At the PW91 level, Si2Mo2CN (space group Cmmm) (remark: doubtful: it includes the strain energy of another functional's geometry) shows an enthalpy of formation of 0.47 eV/atom.

At the MACE-MPA-0 (machine-learned potential) level, Sr5OSe4 (space group I4/mmm) (remark: without LO-TO splitting) shows a maximum zone-center phonon frequency (no LO-TO splitting) of 356 1/cm.

According to PBE+D3(BJ), Al2B2N3As (space group R3m) (at 3 GPa) has a change in cell volume of -2.647 %.

At the HSE06@PBE level, Al8Te3Se3S2 (space group P3m1) shows a calculated energy gap of 1.31 eV.

At the r2SCAN meta-GGA level, ordered Hf0.4Zr0.4Ti0.2N (space group Immm) (under biaxial strain of -2% in the (010) plane) shows a N(E) within ~0.2 eV of E_F of 0.314 states/eV per atom, a strain energy per atom of 19.40 meV atom⁻¹ and an avg. in-plane stress (+ = tension) of -14.22 GPa.

At the DFT (PBEsol) level, a sheet of ZrSSe shows a lattice parameter a of 3.681 Å, a mean NN distance of 2.587 Å, a thickness t measured between outermost atomic centres of 3.025 Å, a shortest Se–X distance (X in the first shell) of 2.681 Å and a distance from Se to its farthest first-shell neighbor of 2.681 Å.

According to DFT (PBE), FeZr6Te2 (space group P-62m) (+3% equibiaxial strain in (0001), other strain components zero) has a mean NN distance of 2.862 Å, a shortest Fe–X distance (X in the first shell) of 2.626 Å and a distance from Fe to its farthest first-shell neighbor of 2.626 Å.

At the DFT (PBE) level, Hf2ZrTiO8 (space group P2) (+1.6% uniaxial strain along [001]) shows a strain energy per atom of 0.988 meV atom⁻¹ and a tension-positive uniaxial stress of 1.585 GPa.

According to DFT (PBE), AgAu3Pd (space group P3m1) (lattice parameters set to PdAu3In values) has a calculated energy gap of 0.00 eV.

According to rev-vdW-DF2, GeBi2Sb2Te7 (space group P3m1) (remark: doubtful: the gap is so narrow that the bands may be inverted) has an effective mass of electrons of 0.11 m₀.

In experiments on SiO2 (amorphous), the electronic permittivity is 2.25. According to DFT (PBE), SiO2 (space group P6222) has a lowest optical phonon frequency at Γ (imaginary shown as negative) of -55.24 1/cm and a direction-averaged optical dielectric constant of 2.354.

According to DFT (PBE), GaScMg3O6 (space group R3m) has a mean atomic volume of 12.0 Å³ per atom.

At the DFT (PBEsol) level, BaB2ZrO6 (space group R-3) (under biaxial strain of -3% in the (0001) plane) (remark: doubtful) shows an effective mass of electrons of 1.19 m₀.

At the optB88-vdW level, a freestanding sheet of SnSeTe shows a N(E) within ~0.2 eV of E_F of 0.740 states/eV per atom.

At the DFT-LDA level, hcp Ag (space group P63/mmc) shows a N(E) within ~0.2 eV of E_F of 0.294 states/eV per atom and a mean magnitude of the group velocity on the Fermi surface of 12.94 10⁵ m/s.

At the DFT (PBE) level, VMoC2 (space group Pmma) shows a distance from V to its farthest first-shell neighbor of 2.150 Å.

According to DFT (PBE), Ni3Sb (space group Pm-3m) has a mass density of 9.487 g/cm^3, a mean NN distance of 2.642 Å, a lattice parameter a of 3.736 Å and a closest interatomic contact involving nickel of 2.642 Å.

In experiments on ZnSe (F-43m), the volume is 22.55 Å³/atom (diffraction). According to MACE-MPA-0 (machine-learned potential), zincblende zinc selenide has a mean atomic volume of 23.7 Å³ per atom.

In experiments on Al (Fm-3m), the volume is 16.60 Å³/atom (diffraction). According to DFT (PBEsol), dhcp aluminum (space group P63/mmc) has a mean atomic volume of 16.2 Å³ per atom.

At the r2SCAN meta-GGA level, CoYKO3 (space group Imm2) (remark: doubtful: it includes the strain energy of another functional's geometry) shows an enthalpy of formation of -2.16 eV/atom.

When Mn4N (Pm-3m) is measured, the saturation moment per atom is 0.2 μB (0 K). According to WC, tetramanganese nitride (space group Pm-3m) (remark: doubtful) has a net magnetic moment μ of 0.31 μ_B/atom.

According to HSE06@PBE, Ge2SbAlSe5 (space group P3m1) (+1.6% biaxial strain in the (0001) plane, other dimensions held) has a calculated minimum direct band gap of 0.850 eV.

Experimentally, unstrained AlAs (F-43m) has a longitudinal speed of sound of 5.7 km/s (approximate, derived from GaAs/AlAs superlattice line frequencies with elastic model, along growth axis, Raman folded acoustic phonons). Experimentally, unstrained AlAs (cubic, F-43m) has a Debye temperature of 417 K (300 K). Experimentally, unstrained AlAs (zincblende, F-43m) has a Poisson's ratio of 0.26. According to WC, wurtzite AlAs (space group P63mc) (on the lattice of GaAs) has a single-crystal elastic constant C33 of 146.2 GPa, a single-crystal elastic constant C44 of 30.83 GPa, a Hill-averaged Poisson ratio of 0.275, an isotropic aggregate V_P of 5.766 km s⁻¹, a v_t (polycrystal) of 3.215 km s⁻¹ and a Θ_D (elastic) of 374.7 K.

At the AM05 level, InGa3As2Sb2 (space group P3m1) (+1.6% biaxial strain in the (0001) plane) shows a mean atomic volume of 28.3 Å³ per atom.